Calculated properties

Within r²SCAN+rVV10, HfZrTiO6 in #44 is found to have a calculated band-gap energy of 2.13 eV. Within HSE06@PBE, GeSi2N4 in #74 (+2.25% shear strain between [010] and [001]) is found to have a calculated band-gap energy of 3.11 eV. La2HfN2S2 in P-6m2 was studied in PBE0@PBE, where its calculated band-gap energy equals 1.77 eV. Within RPBE, Pb5HgS6 in #187 is found to have a calculated band-gap energy of 0.42 eV. A sheet of TlGaTe2 (-1.5% uniaxial strain in its plane, at right angles to a shortest lattice vector) was studied in revPBE, where its calculated band-gap energy equals 0.54 eV. As measured, unstrained SiC (4H, P63mc) has a band gap of 3.2 eV (scanning tunnelling spectroscopy). Within r²SCAN, 4H-SiC in P63mc (-1.6% uniaxial strain along [0001]) is found to have a calculated band-gap energy of 2.58 eV. As measured, WS2 (R3m) has an optical gap of 2.07 eV (3R). 3R-tungsten disulphide in #160 was studied in DFT-LDA, where its calculated band-gap energy equals 0.83 eV. In experiments on unstrained CsGeI3 (perovskite), the band gap is 1.63 eV. Within HSE06@PBE, CsGeI3 (caesium germanium iodide) in #11 (on the lattice of RbGeI3) is found to have a calculated band-gap energy of 3.04 eV. Within DFT-LDA, a two-dimensional (2D) nanosheet of ordered MoTe1.5S0.5 is found to have a calculated band-gap energy of 1.13 eV. Experiment gives NaH4N3C3O4 (P-1) an optical gap of 5.06 eV (powder, UV/Vis absorption edge). Within r²SCAN+D3(BJ), NaH4N3C3O4 in P-1 is found to have a calculated band-gap energy of 5.07 eV. BaSrAu10 in P6/mmm (+1.6% uniaxial strain along [0001]) was studied in GGA-PBEsol, where its calculated band-gap energy equals 0.00 eV. Within BLYP, HfSnO4 in Pmmn (at 8 GPa) is found to have a calculated band-gap energy of 1.44 eV.